LiDyP4O12 (C2/c): calculated and measured properties

Density
- calculated, r2SCAN: 3.66 g/cm³
- lab: 3.642 g/cm³ (single crystal, 298 K, single-crystal X-ray diffraction)

Volume
- calculated, r2SCAN: 12.23 Å³/atom
- lab: 12.28 Å³/atom (295 K, diffraction)